First-principles data

formula & space group & system & theory & remark & volume [Å3/atom] & experiment \\
\hline
AgAuSn & #216 & - & SevenNet-0 (machine-learned potential) & - & 23.4 & - \\
cobalt carbodiimide & #194 & biaxially strained by -3% in the (0001) plane & r²SCAN & - & 8.4 & - \\
TiIr$_7$ & #225 & biaxially strained by -1% in the (001) plane & r2SCAN+SOC & - & 14.1 & - \\
CaY$_2$SnO$_6$ & #146 & - & GGA-PBEsol & - & 13.7 & - \\
zinc-blende boron phosphide & - & biaxially strained by -2.4% in the (111) plane & r2SCAN+D3(BJ) & - & 11.0 & unstrained BP (F-43m): volume 11.68 Å³/atom (diffraction) \\
VH$_4$O$_2$Cl$_2$ & #12 & - & GGA-PBEsol & not the ground state & 12.3 & - \\
HfRuCuSi2 & I-4m2 & - & r²SCAN & - & 14.5 & - \\
Ga3Sb3Te4Se2 & P-1 & - & r²SCAN & - & 27.9 & - \\
ordered BBr$_{0.5}$I$_{2.5}$ & #6 & - & optB88-vdW & - & 34.2 & - \\
Pb2HgSnTe4 & R3m & - & r²SCAN & - & 32.7 & - \\
β1-Cu3Al & Fm-3m & +2% uniaxial strain along [001] & LDA & - & 11.7 & - \\
CdHgBi$_2$As$_2$ & #6 & - & r²SCAN & - & 28.1 & - \\
Ga$_3$AlAsSb$_3$ & #8 & - & r²SCAN & - & 27.4 & - \\
Ta$_3$Mo & #225 & - & SCAN+rVV10 & - & 16.9 & - \\
NiCoGa$_2$ & #123 & - & r²SCAN & - & 11.7 & - \\
MgPtAl$_5$ & #123 & - & MACE-MPA-0 (machine-learned potential) & - & 17.5 & - \\
In$_3$Ga$_2$P$_4$Sb & #8 & - & N12 & - & 24.5 & - \\
Cs5F4I & C2/m & - & AM05 & - & 34.1 & - \\
PdAuAgIn & #47 & - & MS-B86bl & - & 17.2 & - \\
RbY$_2$InS$_4$ & #187 & biaxially strained by +1% in the (11$\bar{2}$0) plane & optB88-vdW & - & 26.7 & - \\
Al3InSe4 & Pm-3m & - & r²SCAN & - & 21.6 & - \\
Zr$_2$InN & #194 & biaxially strained by -0.75% in the (0001) plane & r²SCAN & - & 17.3 & - \\
LaInO & #129 & - & r²SCAN & - & 23.9 & - \\
ZrAgGa & #216 & - & rMS-RPBEl & - & 20.4 & - \\
CsK$_2$Bi & #225 & - & GGA-PBEsol & - & 41.2 & - \\
BaScAu$_2$Ga$_2$ & #164 & - & BEEF-vdW & - & 24.0 & - \\
Au$_2$CuPS$_4$ & #82 & - & r²SCAN & - & 19.6 & - \\
Sc3In2GaN6 & Amm2 & - & r²SCAN & - & 11.6 & - \\
BaMnFeP2 & I-4m2 & - & HSE06 & doubtful: the cells may be in different spin or electronic states, so their differences needn't come from the stated change & 20.9 & - \\
ScInZr$_2$N$_4$ & #65 & - & optB88-vdW & - & 12.2 & - \\
SnIn$_4$S$_7$ & #164 & - & r2SCAN+rVV10 & - & 22.7 & - \\
SnZnSe$_2$ & #160 & - & HSE06+D3(BJ) & - & 26.0 & - \\